{"compound": "I2KNa", "space_group": "R-3m", "system": "neutral potassium vacancy (VK), supercell of 28 atoms", "method": "LDA", "remark": "doubtful: the moment doesn't fit the electron count, so bands are partly filled on this k-mesh", "calculated maximum gap around the Fermi energy [eV]": 3.539, "calculated gap between the highest occupied and lowest unoccupied levels [eV]": 0.000}
{"compound": "K2S6Sb2Zr", "space_group": "P-3", "system": "neutral sulfur antisite on the antimony site (SSb), supercell of 33 atoms", "method": "HSE06@PBE", "remark": "doubtful", "calculated maximum gap around the Fermi energy [eV]": 1.002}
{"compound": "Cd6Se5Te", "space_group": "P1", "method": "PBE", "calculated maximum gap around the Fermi energy [eV]": 0.369, "calculated gap between the highest occupied and lowest unoccupied levels [eV]": 0.369}
{"compound": "GeO8SiSn2", "space_group": "C2/m", "system": "neutral germanium antisite on the tin site (GeSn), supercell of 36 atoms", "method": "HSE06@PBE", "calculated maximum gap around the Fermi energy [eV]": 3.392, "calculated gap between the highest occupied and lowest unoccupied levels [eV]": 3.392}
{"compound": "Al5As2Ga2InP6", "space_group": "P1", "system": "neutral arsenic antisite on the phosphorus site (AsP) (site 6 of 6), supercell of 32 atoms", "method": "HSE06@PBE", "calculated maximum gap around the Fermi energy [eV]": 2.233, "calculated gap between the highest occupied and lowest unoccupied levels [eV]": 2.233}
{"compound": "MgO4Zn3", "space_group": "P3m1", "system": "iron-for-zinc substitution (FeZn) (site 2 of 3), 1 in every 12 substituted", "method": "HSE06", "remark": "doubtful", "calculated maximum gap around the Fermi energy [eV]": 1.566, "lab value": "MgO4Zn3 (alloy, P63mc): band gap = 3.83 eV (film, optical absorption)"}
{"compound": "Ga3InS2Se2", "space_group": "P3m1", "system": "antimony-for-selenium substitution (SbSe) (site 1 of 2), 1 in every 8 substituted", "method": "HSE06", "calculated maximum gap around the Fermi energy [eV]": 0.885, "calculated gap between the highest occupied and lowest unoccupied levels [eV]": 0.000}
{"compound": "AlAsInP", "space_group": "Pmm2", "system": "neutral arsenic antisite on the indium site (AsIn), supercell of 32 atoms", "method": "PW91", "calculated maximum gap around the Fermi energy [eV]": 0.414, "calculated gap between the highest occupied and lowest unoccupied levels [eV]": 0.414}
{"compound": "In3Ga2AlN6", "space_group": "Cm", "method": "LDA", "calculated maximum gap around the Fermi energy [eV]": 0.816, "calculated gap between the highest occupied and lowest unoccupied levels [eV]": 0.816}
{"compound": "Bi4Sb2Te9", "space_group": "P-1", "system": "scandium-for-antimony substitution (ScSb), 1 in every 4 substituted", "method": "HSEsol", "calculated maximum gap around the Fermi energy [eV]": 0.985, "calculated gap between the highest occupied and lowest unoccupied levels [eV]": 0.985}
{"compound": "GeO8Sn3", "space_group": "Cmmm", "system": "neutral tin vacancy (VSn) (site 1 of 2), supercell of 24 atoms", "method": "PBE", "calculated maximum gap around the Fermi energy [eV]": 0.706, "calculated gap between the highest occupied and lowest unoccupied levels [eV]": 0.000}
{"compound": "alpha-H2LiN", "system": "neutral lithium vacancy (VLi) (13-fold site), supercell of 32 atoms", "method": "HSE06", "calculated maximum gap around the Fermi energy [eV]": 2.869, "calculated gap between the highest occupied and lowest unoccupied levels [eV]": 1.255, "total spin moment per cell [μB]": 1, "largest local magnetic moment (spin contribution) [μB]": 0.349}
{"compound": "GaIn3O6", "space_group": "R3", "method": "r2SCAN", "calculated maximum gap around the Fermi energy [eV]": 2.049, "calculated gap between the highest occupied and lowest unoccupied levels [eV]": 2.049}
{"compound": "MoS3SeW", "space_group": "P3m1", "method": "HSEsol", "calculated maximum gap around the Fermi energy [eV]": 1.314, "calculated gap between the highest occupied and lowest unoccupied levels [eV]": 1.314}
{"compound": "LaYAl2O6", "space_group": "R32", "system": "neutral Al-on-La antisite, 40-atom cell", "method": "PBE0", "calculated maximum gap around the Fermi energy [eV]": 6.589, "calculated gap between the highest occupied and lowest unoccupied levels [eV]": 6.589}
{"compound": "Hf2ZrGeO8", "space_group": "P2/m", "method": "PBEsol", "calculated maximum gap around the Fermi energy [eV]": 2.575, "calculated gap between the highest occupied and lowest unoccupied levels [eV]": 2.575}